Computed values

When B2 TiRu [Pm-3m] (+1.5% uniaxial strain along [111]) is calculated with DFT (LDA), the DOS near EF (about ±0.2 eV) is 0.262 states/eV per atom, the ⟨vF⟩ is 7.086 10⁵ m/s, the strain energy is 2.289 meV atom⁻¹ and the axial stress under uniaxial loading (tensile positive) is 3.659 GPa. We ran HISS on C₈H₈N₂O₂ [C2/c] and found that its calculated minimum direct energy gap is 3.951 eV. We ran DFT-PBEsol on UAsTe [P4/nmm] and found that its magnetization M is 0.76 μB/atom. As measured, UAsTe (I4/mmm) has a saturation moment per atom of 0.43 μB (magnetization). We ran PBEsol+DMFT on V₄CrMn [P4/mmm] (-1.2% biaxial strain in the (100) plane) and found that its maximum long-time d-shell magnetic moment in the paramagnetic phase is 0.207 μ_B, its maximum short-time (τ = 0) d-shell moment is 1.923 μ_B and its QP mass enhancement is 1.247. When Be₂CdZn₂Se₅ [I4̄m2] is calculated with PET-OMat-S (machine-learned potential) (remark: without LO-TO splitting), the top zone-centre optical mode is 520 cm-1. When Ti₄Rh₄Sb₃As [P4̄3m] is calculated with hybrid DFT (HSE06), the calculated minimum direct energy gap is 1.515 eV and the directionally averaged hole effective mass (harmonic mean) is 0.572 m₀. When PbMnCdF₆ [P312] is calculated with DFT-PBEsol, the cell volume per atom is 16.0 Å^3/atom. When VFe2 [I4/mmm] is calculated with LDA+SOC (remark: doubtful), the calculated band gap Eg is 0.00 eV. We ran DFT-PBEsol on LaMn2GeSi [I4mm] (+1% biaxial strain in the (001) plane) and found that its cell volume per atom is 17.1 Å^3/atom. We ran N12 on CuCd₂InS₄ [Cm] and found that its cell volume per atom is 22.8 Å^3/atom. When C₈H₆N₂O₂Te₄ [P1̄] (+1% biaxial strain in the (010) plane) is calculated with HSE06+D3(BJ), the cell volume per atom is 14.1 Å^3/atom. We ran r2SCAN+D3(BJ) on C₁₀H₆Cl₂AuI₄N₂ [P1̄] (-2% biaxial strain in the (001) plane) and found that its a is 6.580 angstrom, its b lattice parameter is 8.416 angstrom, its lattice parameter c is 8.983 angstrom, its volumetric mass density is 3.513 g cm⁻³, its average nearest-neighbor distance is 1.465 angstrom and its shortest H nearest-neighbour distance is 1.080 angstrom. We ran DFT (r2SCAN) on Yb₃Ag₂HgGe₃ [Amm2] (remark: doubtful: the average over energy may be far from the value at the Fermi level itself, and can even change the other way) and found that its DOS near EF (about ±0.4 eV) is 4.482 states/eV per atom. We ran hybrid DFT (HSE06) on Cd₃Zn₃S₄Se₂ [C2/m] and found that its calculated minimum direct energy gap is 1.135 eV. When LuRuZn₄ [F4̄3m] is calculated with hybrid DFT (HSE06), the calculated band gap Eg is 0.00 eV. When CuIn₂Bi [R3m] (+1.2% biaxial strain in the (0001) plane) is calculated with DFT-PBEsol (remark: doubtful), the strain energy is 1.815 meV atom⁻¹. We ran DFT (LDA) on Sb₄S₂Se₃Te [Pm] (remark: doubtful: the gap is so narrow that the bands may be inverted) and found that its effective mass of electrons is 0.18 m₀. We ran sX-LDA on C₁₈H₁₈Br₂N₂O₂ [P1̄] (at 1 GPa) and found that its calculated minimum direct energy gap is 3.951 eV and its directionally averaged hole effective mass (harmonic mean) is 2.858 m₀. When C₅₂H₄₆Se₄ [P1̄] is calculated with HSE06+D3 (remark: doubtful), the effective mass of electrons is 7.81 m₀. When BaTiRuO₆ [P312] is calculated with DFT (r2SCAN), the cell volume per atom is 14.7 Å^3/atom. We ran DFT-PBEsol on Y5Nb2O12 [C2/m] (-2% biaxial strain in the (001) plane) and found that its cell volume per atom is 12.9 Å^3/atom. We ran DFT (r2SCAN) on Mg₂CdZnO₄ [P3m1] (+2.4% biaxial strain in the (0001) plane, other dimensions held) (remark: doubtful) and found that its average ε∞ is 3.805 and its orientationally averaged refractive index in the long-wavelength limit is 1.951. When Mg₂Hg₆S₅Se₃ [P3m1] is calculated with r2SCANh, the calculated band gap Eg is 0.39 eV. When Mg3Cd2HgSe6 [P3m1] (at 8 GPa) is calculated with ωB97X, the calculated minimum direct energy gap is 6.337 eV. When rhombohedral DyOF is calculated with DFT (r2SCAN), the magnetization M is 1.67 μB/atom. We ran DFT (LDA) on AgLuS₂ [R3̄m] (remark: doubtful) and found that its effective mass of electrons is 0.89 m₀. When ScBiIn2O6 [P-6m2] is calculated with DFT-PBEsol, the effective mass of electrons is 0.45 m₀. We ran PET-OMAD-S (machine-learned potential) on Ag₃CuSe₂ [R3̄m] and found that its cell volume per atom is 27.0 Å^3/atom. When CaB₂GeO₆ [R3̄] is calculated with AK13, the calculated minimum direct energy gap is 5.901 eV. When BiCrCl6 [C2] (spins parallel) is calculated with LDA+U, the magnetization M is 0.38 μB/atom. We ran DFT (r2SCAN) on Ba₂TlNbO₆ [C2/m] and found that its E − E(I4/m) is 0.080 meV atom⁻¹. When CaIn₂Sb [P4/mmm] is calculated with DFT-PBEsol, the DOS near EF (about ±0.2 eV) is 0.440 states/eV per atom.